Simulation summary

DFT (PBE) gives ZrMo3Fe3Si6 [Cmm2] (remark: not the ground state) a density of states within about 0.4 eV of the Fermi level of 0.641 states/eV per atom, a spin polarisation near the Fermi level of -14.56 % and a largest spin moment on one atom of 2.018 μB.
MACE-MPA-0 (machine-learned potential) gives Ti₅CN₄ [C2/m] a shear modulus (Hill average) of 188.2 GPa, a Young's modulus (Hill average) of 456.6 GPa, a Poisson's ratio (Hill average) of 0.213, a longitudinal speed of sound in a polycrystal of 9.862 km/s, a transverse speed of sound in a polycrystal of 5.957 km/s and an elastic Debye temperature of 921.8 K. Experiment gives Ti5CN4 (alloy, Fm-3m) a Young's modulus of 451 GPa (298 K, sound velocity) and a Poisson's ratio of 0.212 (298 K, sound velocity).
DFT (PBEsol) gives FeCr2O4 [Fd-3m] (+2% biaxial strain in the (001) plane, other dimensions held) a largest spin moment on one atom of 3.086 μB, an energy relative to the unstrained cell of 10.55 meV/atom and a mean in-plane stress, positive in tension of 7.926 GPa.
DFT-LDA predicts that a sheet of NbMoS3Se (+0.5% biaxial strain in its plane) (remark: doubtful) has a work function of 6.2 eV.
DFT-LDA predicts that Ga2InB3N6 [R3] (at 3 GPa) has a computed band gap of 1.7 eV.
r2SCAN meta-GGA gives Cd₂CrO₄ [I4/mmm] (at 15 GPa) a net moment of 0.3 μB/atom.
MACE-MPA-0 (machine-learned potential) gives Li3As2SbO6 [C2/m] a lowest optical phonon at the zone centre (negative if imaginary) of -295.3 cm⁻¹.
DFT (PBE) predicts that ordered W₀.₅Mo₀.₅ [Ama2] (uniaxially strained by -1.2% along [010]) (remark: doubtful) has a density of states within about 0.2 eV of the Fermi level of 0.431 states/eV per atom.
PBE+U predicts that BaGd₂Te₄ [Pnma] has a net moment of 0.0 μB/atom.
r2SCAN meta-GGA gives ZnSn₃O₄ [P4mm] a computed smallest direct gap of 1.957 eV.
PBE+D3(BJ)+SOC gives trigonal Te [P3121] (remark: without LO-TO splitting) a top optical phonon of 125 cm-1. When Te (P3121) is measured, the highest zone-centre phonon is 140 cm⁻¹ (trigonal, 300 K, Raman scattering).
LAK gives CaPbHf₂O₆ [Pmm2] (remark: doubtful) a hole mass (harmonic mean over directions) of 2.199 m_e.
DFT (PBE) gives ordered PbS₀.₅Se₀.₅ [P3m1] a computed band gap of 1.3 eV. When PbS0.5Se0.5 (alloy, Fm-3m) is measured, the band gap is 0.33 eV (300 K).
MACE-MPA-0 (machine-learned potential) predicts that Ir₂CoPtAl₄ [Cmmm] has an energy of formation of -0.8 eV/atom.
DFT (PBE) predicts that Cd₅ZnSe₆ [R3] has a hole mass (harmonic mean over directions) of 0.185 m_e.
DFT (PBEsol) gives TiNbO₄ [I-4m2] ([110] axis strained by +1.6%, remaining dimensions unchanged) a density of states within about 0.2 eV of the Fermi level of 0.631 states/eV per atom, a spin polarisation near the Fermi level of 54.40 %, a largest spin moment on one atom of 0.358 μB, an energy relative to the unstrained cell of 2.537 meV/atom and a uniaxial stress, positive in tension of 4.554 GPa.
r2SCAN meta-GGA predicts that SrAg2ZrSe4 [Cmm2] (remark: doubtful: it relaxed to a cell whose proportions differ from the given one's by over 8%) has a hole mass (harmonic mean over directions) of 0.701 m_e, a shear modulus (Hill average) of 20.64 GPa and a Young's modulus (Hill average) of 53.74 GPa.
PET-OMat-S (machine-learned potential) predicts that Pt2Pd4Ge2Si [Pm] has a bulk modulus of 163 GPa.
rev-vdW-DF2 predicts that GeGa₂S₄ [R-3m] (at 2 GPa) has a density of states within about 0.2 eV of the Fermi level of 0.144 states/eV per atom.
MACE-MPA-0 (machine-learned potential) predicts that ordered Hf₀.₇₅Ti₀.₂₅N [Cmmm] (-2% biaxial strain parallel to (100)) has an energy relative to the unstrained cell of 14.13 meV/atom and a mean in-plane stress, positive in tension of -10.39 GPa.
DFT (PBEsol) gives ordered Si₁.₅Ge₁.₅N₄ [Pm] (+2.25% biaxial strain parallel to (010), zero out-of-plane strain) (remark: doubtful) an energy relative to the unstrained cell of 17.08 meV/atom.
HSE06 hybrid DFT gives cubic SrTiO₃ (+3% biaxial strain parallel to (001)) a computed band gap of 3.1 eV. In the lab, unstrained SrTiO3 (perovskite, Pm-3m) shows a band gap of 3.25 eV (ellipsometry).
r2SCAN meta-GGA gives ordered Ge₀.₀₆₂₅Si₀.₉₃₇₅ [Amm2] a hole mass (harmonic mean over directions) of 0.213 m_e.
DFT (PBEsol) predicts that HfWTi₂Si₄ [Pm] (uniaxially strained by +2% along [010]) has a lattice constant a of 4.973 Å, a lattice constant b of 3.777 Å, a lattice constant c of 6.373 Å, a density of 7.914 g/cm³, a mean distance to the nearest neighbour of 2.497 Å and a shortest distance from Si to its first shell of neighbours of 2.416 Å.
DFT (PBE) gives Zr₁₂MnCoTe₄ [P-62m] (+3% biaxial strain parallel to (0001)) a density of states within about 0.4 eV of the Fermi level of 0.764 states/eV per atom.
DFT (PBE) gives YNi4P2 [P42/mnm] a volume of 13 Å³/atom.
BLYP gives CuCrTiTe4 [Ima2] a density of states within about 0.4 eV of the Fermi level of 0.369 states/eV per atom, a spin polarisation near the Fermi level of 21.67 % and a largest spin moment on one atom of 3.104 μB.
r2SCAN meta-GGA predicts that beta-FeB [Pnma] (+1.6% biaxial strain in the (001) plane, other dimensions held) has a density of states within about 0.2 eV of the Fermi level of 0.586 states/eV per atom, a spin polarisation near the Fermi level of -41.73 % and a largest spin moment on one atom of 2.056 μB. In experiments on unstrained FeB (Pnma), the ordered moment is 1.1 μB (for Fe, 4 K, magnetisation).
PET-OMat-S (machine-learned potential) gives bcc Fe [Im-3m] (started as bcc) a shear modulus (Hill average) of 81.40 GPa, a Young's modulus (Hill average) of 199.9 GPa, an elastic constant C11 of 203.6 GPa, an elastic constant C12 of 81.94 GPa and an elastic constant C44 of 98.91 GPa. In the lab, it shows a shear modulus of 83 GPa (bcc), a Young's modulus of 207 GPa (annealed), a C11 of 242 GPa (bcc, extrapolated to 0 K), a C12 of 140 GPa (α, 298 K) and a C44 of 116 GPa (bcc, 250 K).
r2SCAN+rVV10 predicts that ordered Hf₀.₇₅Ti₀.₂₅S₂ [P-3m1] has a hole mass (harmonic mean over directions) of 0.860 m_e.
DFT (PBE) gives HfZr₂SiO₈ [C222] a computed smallest direct gap of 3.555 eV.
r2SCAN meta-GGA gives Hf₃TaTi₂N₆ [C2/m] (-1.5% biaxial strain parallel to (001)) a longest distance from Hf to its first shell of neighbours of 2.217 Å and a strain normal to the (001) plane of 1.035 %.